Calculated properties

We ran PBE on phenacite-type Ge3N4 and found that its unit-cell edge length a is 8.122 Å, its lattice parameter c is 3.111 Å, its volumetric mass density is 5.118 g/cm³ and its average distance from each atom to its closest neighbor is 1.852 Å. Experimentally, it has a = 8.032, c = 3.078 Å (β). Experimentally, Ge3N4 (phase not stated) has a density of 5.2 g/cm³. When BN (space group P-6m2) ((0001)-plane biaxial strain: +1.5%) is calculated with LDA, the calculated lowest direct bandgap is 4.203 eV. In the lab, BN (hexagonal (h-BN), P63/mmc) shows a smallest direct gap of 6.45 eV (film, doped, 300 K, photocurrent excitation spectroscopy). When ordered ZnSe0.25Te0.75 (space group I-42m) is calculated with PBE (remark: doubtful: it includes the strain energy of another functional's geometry), the formation energy from the elements is -0.51 eV per atom. We ran MACE-MPA-0 (machine-learned potential) on La3Ti2FeO9 (space group P4/mmm) (remark: without LO-TO splitting) and found that its highest optical phonon frequency at Γ is 599 cm^-1. We ran PBEsol on CuGaF4 (space group R-3m) and found that its formation energy from the elements is -1.82 eV per atom. We ran r2SCAN on Cd3ZnSe2Te2 (space group Cm) and found that its unit-cell edge length a is 14.59 Å, its b-axis lattice constant is 4.394 Å, its lattice parameter c is 7.650 Å, its volumetric mass density is 5.613 g/cm³, its average distance from each atom to its closest neighbor is 2.615 Å and its lattice angle β of the conventional cell is 100.3 deg. When TiTaSiGe (space group Pmm2) (+1.6% biaxial strain in the (010) plane) is calculated with RPBE, the mean density of states in a window of roughly ±0.2 eV centred on E_F is 0.498 states/eV per atom. We ran PBE on In2HfNbSi2 (space group P-3m1) and found that its mean density of states in a window of roughly ±0.2 eV centred on E_F is 0.399 states/eV per atom.